First-principles data

PW91 predicts that CsCl-type ruthenium aluminide has a bulk modulus K of 205 GPa. In the lab, it shows a bulk modulus of 208 GPa (polycrystal, experimental column of Table 8).

PET-OMAD-S (machine-learned potential) gives lanthanum bromide (space group #176) (lattice fixed to that of LaCl3) a bulk modulus K of 41 GPa.

PBEsol gives Ca2SO (space group P4/mmm) a bulk modulus K of 76 GPa.

PBEsol predicts that AlB2-type zirconium diboride (space group #191) has a bulk modulus K of 251 GPa. In experiments on it, the bulk modulus is 218 GPa.

PET-OMAD-S (machine-learned potential) gives La4As3P (space group #221) a bulk modulus K of 84 GPa.

PBEsol predicts that Cd2ZnTe3 (space group I-4m2) has a bulk modulus K of 44 GPa.

PET-OMAD-S (machine-learned potential) gives CaMg2SbAs (space group P-3m1) (2 + 2 superlattice) a bulk modulus K of 44 GPa.

PBEsol gives Zr2Mo2CN (space group #119) a bulk modulus K of 184 GPa.

EAM (force field) predicts that Ti2CuAl (space group #123) has a bulk modulus K of 87 GPa.

PBEsol gives NbMoRuC (space group P-6m2) a bulk modulus K of 277 GPa.

PET-OMat-S (machine-learned potential) predicts that TiMoC (space group I41md) has a bulk modulus K of 198 GPa.

PBEsol gives AuPd2AgSn2 (space group #164) a bulk modulus K of 132 GPa.

PBE predicts that lithium (space group #225) has a bulk modulus K of 14 GPa. In the lab, Li (phase not stated) shows a bulk modulus of 12 GPa (195 K, cubic, from single-crystal elastic constants).

PET-OMAD-S (machine-learned potential) gives aluminum (space group #225) (3 GPa) a bulk modulus K of 91 GPa. As measured, Al (Fm-3m) at ambient pressure has a bulk modulus of 77 GPa (approximate value).

PBEsol predicts that ZrWAlC (space group #187) has a bulk modulus K of 174 GPa.

PET-OMAD-S (machine-learned potential) predicts that Be2ZnCu3 (space group #164) has a bulk modulus K of 135 GPa.

PBEsol gives wurtzite zinc sulfide a bulk modulus K of 79 GPa. Measurements on it find a bulk modulus of 76.4 GPa (single crystal).

PBEsol predicts that epsilon-TiH2 (space group I4/mmm) (at 9 GPa) has a bulk modulus K of 185 GPa. In experiments on TiH2 (I4/mmm), the bulk modulus is 142 GPa (powder, synchrotron X-ray diffraction to 90 GPa).

PBEsol gives PbFBr (space group #129) a bulk modulus K of 47 GPa.

PET-OMAD-S (machine-learned potential) gives Sc2AsP (space group #123) a bulk modulus K of 90 GPa.

PET-MAD-S 1.6+D3(BJ) (machine-learned potential) gives GaAl2BN4 (space group #121) a bulk modulus K of 228 GPa.

PET-OMAD-S (machine-learned potential) predicts that GaInN2 (space group #122) has a bulk modulus K of 153 GPa.

PBEsol gives zircon-type LuVO4 (space group I41/amd) a bulk modulus K of 147 GPa. When it is measured, the bulk modulus is 147 GPa (powder, high-pressure X-ray diffraction in methanol-ethanol).

MACE-MPA-0+D3(BJ) (machine-learned potential) predicts that sodium azide (space group #166) has a bulk modulus K of 34 GPa. In the lab, NaN3 (C2/m) shows a bulk modulus of 17.56 GPa (equation of state).